Task: estimate the PBEsol result for Y3MnO [P4/mbm].
Answer: net spin moment 0.52 μ_B/atom

Task: estimate the PBEsol+U+SOC result for GdRu2Si2 [I4/mmm].
Answer: net spin moment 1.43 μ_B/atom
When it is measured, the saturation moment per atom is 1.4 μB (ThCr2Si2-type tetragonal, forced ferromagnetic, single crystal, 5 K, magnetization).

Q: What does PBEsol give for TiVPt14 [Imm2]?
A: The net spin moment is 0.02 μ_B/atom.

Task: estimate the PBEsol result for Heusler FeCo2Ga (at 6 GPa).
Answer: net spin moment 1.24 μ_B/atom
As measured, FeCo2Ga (Fm-3m) at ambient pressure has a saturation moment per atom of 1.29 μB.

Q: What does rev-vdW-DF2 give for beta-oxygen (O)?
A: The net spin moment is 1.00 μ_B/atom.

Q: What does PBEsol give for MnFe4Pt3 [Pmm2] (remark: not the ground state; doubtful)?
A: The net spin moment is 0.97 μ_B/atom.

Q: What does OFR2 give for HfFeNi6 [P4/mmm]?
A: The net spin moment is 0.61 μ_B/atom.

Q: What does r2SCAN give for CrIr5As [P4/mmm]?
A: The net spin moment is 0.16 μ_B/atom.

Task: estimate the PBEsol result for MoCrSb4 [Cm] (+2.4% biaxial strain in the (001) plane).
Answer: net spin moment 0.00 μ_B/atom

Task: estimate the HSE06+D3(BJ) result for C20H16Br4FeS8Se8 [P-1] (-1% uniaxial strain along [010]).
Answer: net spin moment 0.09 μ_B/atom

Q: What does PBEsol give for ScFeO3 [R-3c]?
A: The net spin moment is 0.20 μ_B/atom.

Task: estimate the r2SCAN result for Hf8NiCo3 [P4/mmm] (remark: doubtful: two programs disagree under PBEsol).
Answer: net spin moment 0.30 μ_B/atom

Task: estimate the LDA result for Fe7Ni2 [P-3m1] (+3.6% biaxial strain in the (0001) plane).
Answer: net spin moment 2.17 μ_B/atom

Q: What does r2SCAN give for Fe6GaCd [P4/mmm]?
A: The net spin moment is 1.92 μ_B/atom.

Task: estimate the HSEsol result for Ta2ReS4Se2 [P3m1].
Answer: net spin moment 0.16 μ_B/atom

Q: What does HSE06 give for MnRu5Co6 [Cmmm] (on the lattice of MnFe5Co6)?
A: The net spin moment is 1.31 μ_B/atom.

Task: estimate the r²SCAN+rVV10 result for Mn2Fe3AlS8 [R-3m].
Answer: net spin moment 0.35 μ_B/atom

Q: What does PBEsol give for La2FeCoO6 [R-3] (-0.75% uniaxial strain along [0001])?
A: The net spin moment is 0.50 μ_B/atom.

Q: What does PBEsol+SOC give for CsReCl6 [R-3m] (at 1 GPa)?
A: The net spin moment is 0.23 μ_B/atom.

Q: What does r²SCAN+rVV10 give for Ta2W6NbCo [Amm2]?
A: The net spin moment is 0.20 μ_B/atom.

Task: estimate the AM05 result for Ti2Co3Cu [R-3m].
Answer: net spin moment 0.30 μ_B/atom

Q: What does PBEsol give for MnPt3Ni4 [P4/mmm] (+1% biaxial strain in the (001) plane, other dimensions held) (remark: not the ground state)?
A: The net spin moment is 0.85 μ_B/atom.

Q: What does r²SCAN+D3(BJ) give for C7H7Cl2CuN7 [P-1] (at 3 GPa)?
A: The net spin moment is 0.04 μ_B/atom.

Q: What does LDA give for K2MnCl4Br2 [I4/mmm] (-1.2% uniaxial strain along [001])?
A: The net spin moment is 0.33 μ_B/atom.